First-principles data

Crystal & Space group & System & Functional & Remark & Result & measured \\
\hline
tetragonal GeP & - & - & HSE06 & - & DOS within ~0.2 eV of EF 0.174 states/eV per atom; average Fermi velocity 17.30 10⁵ m/s & - \\
LiTaRuSn & F4̄3m & - & PET-MAD-S 1.6+D3(BJ) (machine-learned potential) & without LO-TO splitting & highest optical phonon frequency at Γ 419 1/cm & - \\
ScCoFeGe₂ & F222 & - & PBEsol+DMFT & - & largest paramagnetic-state d-shell local moment at long times 0.318 μ_B; maximum instantaneous local moment of a d shell 1.746 μ_B; mass enhancement m*/m 1.321 & - \\
Y2Ni6B & Fm-3m & - & HSE06 & - & calculated band gap Eg 0.00 eV & - \\
NaNO2 & Imm2 & - & LDA & - & calculated smallest direct gap 2.435 eV & optical gap 3.22 eV (77 K, optical absorption onset) \\
TaZrSi & Fmmm & - & PET-OMAD-S (machine-learned potential) & without LO-TO splitting & highest optical phonon frequency at Γ 386 1/cm & - \\
Hf3MoN4 & I4/mmm & - & HSE12s & - & DOS within ~0.2 eV of EF 0.395 states/eV per atom & - \\
SrCa₂Cu & P4mm & with the lattice vectors of SrCa₂Au & r2SCAN & - & mean nearest-neighbour (NN) spacing 3.335 Å; ⟨d⟩ from the Cu site to its 8 NNs 3.209 Å & - \\
GaScIn₂N₄ & Cm & under biaxial strain of +2% in the (100) plane, other dimensions fixed & HSE06 & without LO-TO splitting & highest optical phonon frequency at Γ 604 1/cm & - \\
CaMn₂P₂ & P3̄m1 & - & SevenNet-l3i5 (machine-learned potential) & - & volume per atom 16.9 A^3/atom & - \\
RbMgAsBrCl₅ & P1 & - & PBEsol & - & Hill-averaged shear modulus GH 6.62 GPa; Hill Young's modulus EH 17.52 GPa; maximum zone-centre phonon frequency ω_max of the modelled cell 312.4 1/cm; energy of mixing ΔE_mix (reference states: RbMgAsCl₆ and RbMgAsBr₆, both in space group P312) -0.443 meV/atom; Hill-averaged Poisson ratio 0.324; longitudinal wave velocity of the polycrystalline aggregate 3.059 km/s & - \\
Sr₂ScAlO₆ & Fm3̄m & - & LDA & - & DOS within ~0.2 eV of EF 0.780 states/eV per atom & - \\
In₂Al₃Sb₅ & I4̄m2 & P = 1 GPa & PBEsol & - & min. optical phonon freq. at Γ (imag. as negative) 35.35 1/cm & - \\
LuBrI₂ & P2₁/m & - & PBEsol & - & static dielectric constant κ 7.1 & - \\
wurtzite BP & - & - & GFN1-xTB (tight binding) & - & volume per atom 12.0 A^3/atom & BP (F-43m): volume 11.68 Å³/atom (diffraction) \\
BaCaS₂ & P6₃/mmc & - & r2SCAN & - & static dielectric constant κ 11.3 & - \\
In2AlP2As & Cm & at 0.5 GPa & DD-RSH-CAM & - & calculated smallest direct gap 1.708 eV & - \\
ZrVNb₂N₄ & P3m1 & - & PBEsol & - & bulk modulus B 314 GPa & - \\
SrMgCu₂Ag₂ & P3̄m1 & - & PBEsol & - & DOS within ~0.2 eV of EF 0.401 states/eV per atom; Hill-averaged shear modulus GH 19.45 GPa; Hill Young's modulus EH 52.61 GPa; C11 106.3 GPa; C12 75.37 GPa; C13 31.38 GPa & - \\
Rb₂Sn₂PSb & P3m1 & - & MS2 & - & heat of formation -0.32 eV per atom & - \\
BaCuSb & Cmcm & - & HISS & - & calculated band gap Eg 0.48 eV & - \\
V₅Ni & Cmmm & - & PBEsol & - & DOS within ~0.2 eV of EF 1.213 states/eV per atom & - \\
HgZn₅S₄Te₂ & R3 & - & v2-sregTM & - & calculated band gap Eg 0.82 eV & - \\
Na₆OSe₂ & P3̄m1 & - & HSE06 & - & calculated smallest direct gap 2.523 eV; Hill-averaged shear modulus GH 20.24 GPa; Hill Young's modulus EH 49.95 GPa; C11 57.03 GPa; C12 15.53 GPa; C13 20.83 GPa & - \\